When InGa2N3 [#119] is calculated with DFT-PBEsol, the Debye characteristic temperature from elastic data is 505.8 K. We ran DFT-PBEsol on L12 ZrIr3 [#221] and found that its a-axis length is 3.933 angstrom, its ρ is 18.22 g/cm3, its average nearest-neighbor distance ⟨d_NN⟩ is 2.781 angstrom, its smallest first-neighbour distance of zirconium is 2.781 angstrom and its maximum first-shell Zr–neighbour separation r_max is 2.781 angstrom. Measurements on it find a = 3.94 Å (diffraction). When CsCl-type MgAg (+4.5% biaxial strain in the (001) plane) is calculated with EAM (force field), the strain energy per atom is 1.287 meV per atom and the average in-plane stress (σ_xx + σ_yy)/2 (tensile > 0) is 0.615 GPa. When NaI [Fm-3m] (at 1.5 GPa) is calculated with DFT-PBE, the average volume per atom is 32 Å3/atom. Experimentally, NaI (Fm-3m) at ambient pressure has a volume of 33.90 Å³/atom (diffraction). When SrMoSe4 [I41/a] is calculated with HSE06@PBE, the calculated band gap is 1.2 eV. We ran DFT-r2SCAN on hcp rhenium (-1.2% biaxial strain in the (0001) plane) and found that its average volume per atom is 14 Å3/atom. When unstrained Re (P63/mmc) is measured, the volume is 14.71 Å³/atom (diffraction). When antifluorite sodium selenide (-3% uniaxial strain along [001]) is calculated with rSCAN, the average volume per atom is 26 Å3/atom. In the lab, unstrained Na2Se (Fm-3m) shows a volume of 26.31 Å³/atom (diffraction). We ran DFT-PBE on B2 MgSc [Pm-3m] and found that its mean density of states in a window of roughly ±0.2 eV centred on E_F is 1.210 states/eV per atom. When fluorite-type CoSi2 [Fm-3m] (at 4 GPa) is calculated with DFT-r2SCAN, the electron-phonon coupling parameter is 0.374 and the electronic mean free path at room temperature is 11.71 nm. When B1 potassium iodide is calculated with PBE+D3(BJ), the average electron effective mass is 0.33 m₀. In the lab, it shows an electron mass of 0.536 m_e (polaron mass, cyclotron resonance). When SrGaGeH [#156] (+2% biaxial strain in the (0001) plane) is calculated with MS2, the strain energy per atom is 6.564 meV per atom and the average in-plane stress (σ_xx + σ_yy)/2 (tensile > 0) is 2.938 GPa. When ZnSiN2 (zinc silicon nitride) [#166] (-1.6% biaxial strain in the (0001) plane) is calculated with DFT-PBEsol, the calculated E_g^dir is 3.027 eV. We ran DFT-r2SCAN on NiPtCu2 [#139] and found that its frequency of the lowest Γ-point optical mode (negative values denote imaginary frequencies) is 142.2 cm-1. When normal spinel magnesium aluminum oxide (-3% uniaxial strain along [001]) is calculated with PET-OMAD-S (machine-learned potential), the average volume per atom is 9 Å3/atom. Experimentally, unstrained MgAl2O4 (Fd-3m) has a volume of 9.87 Å³/atom (diffraction). We ran DFT-PBEsol on NbCuRhAl [P4mm] and found that its Debye characteristic temperature from elastic data is 454.9 K. We ran DFT-r2SCAN on Ti2Ag [I4/mmm] and found that its average volume per atom is 17 Å3/atom.